crystal, space group, system, theory, remark, result, measured
cobalt platinum nickel silicide CoPtNi6Si8, Pm, -3% biaxial strain in the (001) plane, r2SCAN, -, V/N 11.9 Å³/atom, -
HfVS4, C2/m, -, TM, -, density of states within about 0.2 eV of the Fermi energy 0.388 states/eV per atom; electron spin polarization in an energy window around EF 91.72 %; largest atomic spin magnetic moment 1.096 Bohr magnetons, -
intermetallic Zr3Al2, P4/mbm, at 10 GPa, r2SCAN, -, reflectivity at 589 nm 41.90 %; index of refraction at 589 nm 2.779; imaginary refractive index (589 nm) 2.203; index of refraction at 193 nm 1.558; imaginary refractive index (193 nm) 1.968, -
scandium titanium vanadium oxide Sc2TiVO6, R3, -, r²SCANh, not the ground state, net magnetic moment μ 0.30 μB/atom, -
Ag12Al5In, P-62m, -, r2SCAN, -, E_form -0.04 eV atom⁻¹, -
hafnium sulfide Hf2S, P63/mmc, -, r²SCAN+SOC, doubtful, density of states within about 0.2 eV of the Fermi energy 0.444 states/eV per atom, -
C10H10O4Te2, P-1, at 1.5 GPa, GW (G0W0@r²SCAN), -, calculated minimum direct band gap 4.842 eV, -
intermetallic Hf4RuAg3, P4/mmm, -, PET-OMat-S (machine-learned potential), -, Voigt–Reuss–Hill shear modulus 35.79 GPa; polycrystalline Young's modulus (Hill) 98.02 GPa; c11 156.7 GPa; c12 106.5 GPa; c13 110.7 GPa; c33 155.0 GPa, -
MgSiO3 post-perovskite, Cmcm, -3% biaxial strain in the (001) plane, PBEsol, -, V/N 7.8 Å³/atom, unstrained MgSiO3 (Pbca): volume = 10.41 Å³/atom (diffraction)
intermetallic V2Os, P-3m1, -, OFR2, -, E_form -0.35 eV atom⁻¹, -
intermetallic Ti3RuCoCu, I4/mmm, I4/mmm order with 80% unlike pairs, PBEsol+DMFT, -, largest lasting magnetic moment of any d shell in the paramagnetic regime 0.418 Bohr magnetons; largest instantaneous d-shell moment m_inst 1.635 Bohr magnetons; ratio of the quasiparticle effective mass to the band mass 1.373, -
Cd2GeO4, Pbam, -, LDA, -, calculated minimum direct band gap 0.543 eV, -
cubic CsSnCl3, Pm-3m, -, LDA, -, polycrystalline P-wave velocity 3.553 km/s; polycrystalline transverse sound velocity 1.783 km/s; Debye temperature ΘD from the average sound velocity 186.8 K, -
rubidium palladium sulfide Rb2PdS2, Cmc21, -, PBEsol, -, E_form -0.90 eV atom⁻¹, -
double perovskite Sr2AlTaO6, Fm-3m, -, PBEsol, -, calculated minimum direct band gap 3.609 eV, -
RuCo2GeSi2, Amm2, +2% uniaxial strain along [001], HSE06, -, density of states within about 0.2 eV of the Fermi energy 0.195 states/eV per atom; electron spin polarization in an energy window around EF 18.06 %; largest atomic spin magnetic moment 1.248 Bohr magnetons, -
gamma TiAl, -, -, LDA, -, density of states within about 0.2 eV of the Fermi energy 0.949 states/eV per atom; average band velocity magnitude at EF 3.538 10⁵ m/s, -
rhombohedral S, R-3, -2.25% biaxial strain in the (11-20) plane, HSE06+D3, -, V/N 25.1 Å³/atom, "unstrained S (R-3): volume = 23.56 Å³/atom (183 K, diffraction)"
intermetallic Ta5W2, C2/m, -, r2SCAN, -, V/N 17.4 Å³/atom, -
Si7C, Pm, at 2.5 GPa, GFN1-xTB (tight binding), -, V/N 18.5 Å³/atom, -
intermetallic Ag12In3Sn, P4/mmm, -, r2SCAN, -, E_form -0.02 eV atom⁻¹, -
C7H4BrNS, P21, -, G0W0+BSE, -, binding energy E_bind of the lowest momentum-direct exciton 0.888 eV; EX (lowest bright state) 3.686 eV; n_BSE(589 nm) 1.889, -
C6H2Br2N2O, P212121, at 3 GPa, rVV10, -, V/N 12.1 Å³/atom, "C6H2Br2N2O (P212121) at ambient pressure: volume = 13.87 Å³/atom (200 K, diffraction)"
Ag2HgGeTe4, Pmn21, -, mBJ, -, calculated band gap 0.19 eV, -